How well do first-principles methods describe (C10H10N2)(C4O4) (P-1)?

Volume. Calculations give 9.1 Å³/atom with r2SCAN+rVV10. Measurements give 9.91 Å³/atom (293 K, diffraction).